## MoAlB MAB phase
r2SCAN results
lattice constant a: 3.207 Å
lattice constant b: 13.97 Å
lattice constant c: 3.099 Å
density: 6.401 g/cm³
mean distance to the nearest neighbour: 2.156 Å
shortest distance between two atoms: 1.813 Å
experimental value: a = 3.21, b = 13.98, c = 3.1 Å (polycrystal, XRD, on the paper's own axes), density 6.373 g/cm³